Computed values

## tetragonal MoSi<sub>2</sub>
optB88-vdW//rev-vdW-DF2 results
formation energy: -0.3 eV/atom
measured: formation enthalpy -132 kJ/mol (298 K, Knudsen effusion)